Calculated properties

r2SCAN+U run on TlFeCrF₆ [I-4m2] finished: computed E_g^dir = 2.77 eV
DFT (r2SCAN) run on TeO₂ [P6₂] finished: computed E_g^dir = 3.68 eV; vs lab value: TeO2 (alpha-TeO2 (paratellurite), P41212): smallest direct gap = 3.79 eV (powder, diffuse reflectance spectroscopy)